formula	symmetry	system	theory	remark	result	experiment
ordered In0.25Ga0.625Al0.125N	P3m1, #156	-	DFT (r2SCAN)	-	calculated band gap Eg 0.7 eV	-
VSnO2	R-3m, #166	-	DFT (PBEsol)	-	E_form -1.7 eV atom⁻¹	-
SnSTe	P-6m2, #187	-	rVV10	without LO-TO splitting	highest Γ-point phonon frequency 209 cm-1	-
SrAl2Si2O8	P-3, #147	-	r2SCAN+rVV10	-	calculated Eg (direct) 5.579 eV	-
Ru2CuAl3	P3m1, #156	-	PBEsol+DMFT	-	largest screened d-shell local moment in the paramagnetic phase 0.178 Bohr magnetons; largest instantaneous d-electron local moment 1.555 Bohr magnetons; effective mass enhancement 1.182	-
BaSrIn	F-43m, #216	-	HISS	-	average volume per atom 48 Å^3/atom	-
Cs2PdO2	Cmc21, #36	-	hybrid DFT (HSE06)	-	average volume per atom 21 Å^3/atom	-
Bi2OS2	P4/nmm	+2% biaxial strain in the (001) plane	PET-MAD-S 1.6+D3(BJ) (machine-learned potential)	-	average volume per atom 22 Å^3/atom	-
VNbGe4	C2/m, #12	-	DFT (PBEsol)	-	average volume per atom 15 Å^3/atom	-
KBr2Cl	R-3m, #166	-	rSCAN	-	E_form -1.1 eV atom⁻¹	-
GeSb4Se7	P-3m1, #164	-	HISS	-	calculated band gap Eg 0.5 eV	-
ordered SnSe0.75S0.25	Cm, #8	-	hybrid DFT (HSE06)	-	calculated Eg (direct) 1.541 eV	SnSe0.75S0.25 (alloy, Pnma): band gap 0.94 eV (300 K)
Pt2GaSi	P4/mmm, #123	-	DFT (r2SCAN)	-	product of resistivity and electron mean free path in the ab plane 9.603 10⁻¹⁶ Ω m²; ρ0λ along c 11.92 10⁻¹⁶ Ω m²	-
1T-TiS2	P-3m1	+2% uniaxial strain along [11-20], other dimensions held	HSE06+D3(BJ)	-	calculated Eg (direct) 0.969 eV; strain energy Es 3.769 meV per atom; uniaxial stress (tension positive) 3.299 GPa	-
BaCa2Al	P4/mmm, #123	-	MACE-MPA-0 (machine-learned potential)	-	average volume per atom 37 Å^3/atom	-
KNaTiF6	P312, #149	-	hybrid DFT (HSE06)	-	average volume per atom 17 Å^3/atom	-